DFT results

compound; space group; case; functional; remark; result; experimental value
hexagonal MoP; -; biaxially strained by -3% in the (0001) plane, cell otherwise fixed; PBEsol; -; "mean distance to the closest neighbouring atom 2.398 Å; minimum first-shell coordination distance d_min of Mo 2.398 Å; first-shell Mo bond distance (max.) 2.398 Å"; -
MgSnO2; P4mm; -; HSE06@PBE; -; computed band-gap energy 2.24 eV; -
trigonal LiSbO₂; P3m1, No. 156; at 4 gigapascals; LDA; doubtful: the gap is so narrow that the bands may be inverted; effective mass of electrons 0.73 m₀; -
zinc-blende GaN; F-43m, No. 216; -; GFN1-xTB (tight binding); -; V/N 12.9 A^3/atom; GaN (P63mc): volume 11.52 Å³/atom (diffraction)
triclinic SbPF₁₀; P-1, No. 2; -; r²SCAN+D3(BJ); -; effective mass of electrons 1.26 m₀; -
SrCd2Ag; P4/mmm; on the lattice of SrIn2Ag; PBEsol; doubtful; electronic density of states near the Fermi level (within about 0.2 eV) 0.479 states/eV per atom; -
cubic Sr₂TiMnO₆; Fm-3m, No. 225; -; PBEsol+U; "not the ground state; doubtful"; effective mass of electrons 0.43 m₀; -
orthorhombic In₇Ga; Cmmm, No. 65; -; PET-OMat-S (machine-learned potential); -; formation energy 0.01 eV per atom; -
hexagonal Ir₂Cu₃Al₃; P-6m2, No. 187; at 8 gigapascals; PBE; -; "lattice parameter a 4.157 Å; cell parameter along the c axis 7.559 Å; theoretical density 9.630 g cm⁻³; mean distance to the closest neighbouring atom 2.434 Å; minimum first-shell coordination distance d_min of Al 2.400 Å; first-shell Al bond distance (max.) 2.733 Å"; -
In3GaS4; P3m1; on the lattice of In3GaSe4; revPBE+D3(BJ); -; computed smallest direct gap 0.591 eV; -
cubic Ni₂AuSn; Fm-3m, No. 225; -; SevenNet-l3i5 (machine-learned potential); -; V/N 14.9 A^3/atom; -
orthorhombic NbNBr; Pmn2₁, No. 31; -; rev-vdW-DF2; -; electronic density of states near the Fermi level (within about 0.2 eV) 0.471 states/eV per atom; -